Calculated properties

Ga2Se4Sr (Cccm), biaxially strained by +2.4% in the (010) plane by HSE06@PBE → calculated lowest direct band-gap energy E_dir 2.938 eV
CGe7Si8 (F-43m) by PET-OMat-S (machine-learned potential) → atomic volume 20.2 Å^3/atom
AgAuMg2 (Fm-3m), biaxially strained by +1.5% in the (111) plane by DFT-LDA (remark: doubtful) → strain energy 3.893 meV atom⁻¹
AlAu2 (P63/mmc) by DFT (PBEsol) → ρ_calc 14.31 g/cm³, average nearest-neighbour interatomic distance 2.660 Å, a-axis length 4.496 Å, length of lattice vector c 5.581 Å, mean Al-site bond distance (CN = 11) 2.823 Å
PtNiCu2 (R3m) by DFT (PBEsol) → E_f -0.01 eV/atom
AgBi2In (Immm), biaxially strained by +2% in the (001) plane by DFT (PBE) → calculated E_gap 0.00 eV
GeO2Sn (P4/nmm), biaxially strained by +1.5% in the (001) plane by rev-vdW-DF2 → calculated lowest direct band-gap energy E_dir 1.896 eV
1144-type RbCaFe4As4 (P4/mmm) by DFT (PBE) → E_f -0.41 eV/atom
Mg4Mn6O13 (I-43m) by PBE+U → largest local magnetic moment (spin contribution) 3.930 μ_B
FeSb2 (Pnnm) by DFT (PBE) → atomic volume 20.6 Å^3/atom [lab value: volume 20.94 Å³/atom (diffraction)]
CsCl-type CoSi by DFT (PBE) → net magnetization 0.26 μB per atom
B2 AlCo, external pressure of 6 GPa by revPBE → atomic volume 11.4 Å^3/atom
blue gold (AuIn2) by DFT (PBEsol) → a-axis length 6.534 Å, ρ_calc 10.16 g/cm³, average nearest-neighbour interatomic distance 2.829 Å [lab value: a = 6.51 Å (CaF2 type), density 10.3 g/cm³]
Al5AsP4 (Imm2) by GFN1-xTB (tight binding) → min. optical phonon freq. at Γ (imag. as negative) 74.92 1/cm
AgCoNi (P3m1), [0001] axis strained by -2.25%, remaining dimensions unchanged by rev-vdW-DF2 (remark: doubtful) → density of states within about 0.4 eV of the Fermi energy 1.135 states/eV per atom, largest local magnetic moment (spin contribution) 1.696 μ_B, strain energy 5.617 meV atom⁻¹, tension-positive uniaxial stress -6.292 GPa
CoRhRuTa (Pmmm) by WC → density of states within about 0.2 eV of the Fermi energy 0.949 states/eV per atom, mean magnitude of the group velocity on the Fermi surface 3.698 10⁵ m/s